Computed values

According to DFT-LDA, TiAlN (space group I-4m2) (remark: doubtful: it includes the strain energy of another functional's geometry) has an E_f of -1.2 eV/atom.
According to PET-OMAD-S (machine-learned potential), hexagonal LaPdAs (space group P63/mmc) has an E_f of -1.3 eV/atom.
According to HSE06+D3(BJ), a sheet of AsSeCl (space group P63mc) (1 layer) (remark: doubtful: it includes the strain energy of another functional's geometry) has an E_f of -0.3 eV/atom.
According to hybrid DFT (HSE06), Ta4AlB10 (space group P6/mmm) has an E_f of -0.6 eV/atom.
At the optB86b-vdW level, monoclinic HfPt2S3Se3 (space group Cm) (remark: doubtful: it includes the strain energy of another functional's geometry) shows an E_f of -0.7 eV/atom.
At the DFT (r2SCAN) level, triclinic Y4HfZr2O12 (space group P-1) shows an E_f of -3.9 eV/atom.
At the DFT (r2SCAN) level, tetragonal Sr2TiPd3As4 (space group P-4m2) shows an E_f of -0.9 eV/atom.
According to DFT (PBEsol), trigonal ScPd2In2 (space group P-3m1) has an E_f of -0.7 eV/atom.
At the r2SCAN+D3(BJ) level, monoclinic NbV3O10 (space group Pm) shows an E_f of -2.5 eV/atom.
According to DFT-LDA, cubic CeO (space group Fm-3m) (remark: doubtful: it includes the strain energy of another functional's geometry) has an E_f of -3.2 eV/atom.
According to DFT (r2SCAN), elpasolite Cs2NaLaCl6 has an E_f of -2.5 eV/atom. In the lab, it shows a formation enthalpy of -2391 kJ/mol (ideal cryolite (elpasolite), cubic, single crystal, 298 K, solution calorimetry with thermochemical cycle).
According to r2SCAN+SOC, monoclinic V5Ru2 (space group C2/m) (remark: doubtful: it includes the strain energy of another functional's geometry) has an E_f of -0.4 eV/atom.
According to vdW-DF2, rhombohedral Ti2GeN (space group R-3m) (remark: doubtful: it includes the strain energy of another functional's geometry) has an E_f of -0.9 eV/atom.
According to PET-OMAD-S (machine-learned potential), wurtz-stannite Ag2CdSnS4 has an E_f of -0.4 eV/atom. When Ag2CdSnS4 (phase not stated) is measured, the formation enthalpy is -383.3 kJ/mol (298 K).
At the DFT (PBEsol) level, orthorhombic Ba5SrTa2N6 (space group Amm2) shows an E_f of -0.9 eV/atom.
At the SevenNet-l3i5 (machine-learned potential) level, a two-dimensional structure of monoclinic SnGeSe4 (space group P2/m) (number of layers: 1) (remark: doubtful: it includes the strain energy of another functional's geometry) shows an E_f of -0.2 eV/atom.
According to DFT (r2SCAN), rhombohedral BeCd2ZnS4 (space group R3m) has an E_f of -0.8 eV/atom.
At the hybrid DFT (HSE06) level, HAlSeO5 (space group C2/c) shows an E_f of -1.5 eV/atom.
According to SevenNet-l3i5 (machine-learned potential), tetragonal La4Y4Bi3Sb (space group I4mm) has an E_f of -0.8 eV/atom.
According to DFT-LDA, RbAg2Cl3 (space group Immm) (remark: doubtful: it includes the strain energy of another functional's geometry) has an E_f of -1.0 eV/atom.
According to vdW-DF3-opt2, orthorhombic SiC (space group Amm2) (remark: doubtful: it includes the strain energy of another functional's geometry) has an E_f of 0.1 eV/atom. Experiment gives SiC (phase not stated) a formation enthalpy of -65.3 kJ/mol (298 K).
According to PET-OMat-S (machine-learned potential), orthorhombic Au12InSb3 (space group Fmm2) (remark: doubtful: it relaxed to a cell whose proportions differ from the given one's by over 8%) has an E_f of 0.0 eV/atom.
At the DFT (r2SCAN) level, orthorhombic In2Au4BiSb (space group Amm2) shows an E_f of -0.1 eV/atom.
At the DFT (r2SCAN) level, tetragonal Sr2VInAl2S8 (space group P-42m) shows an E_f of -1.5 eV/atom.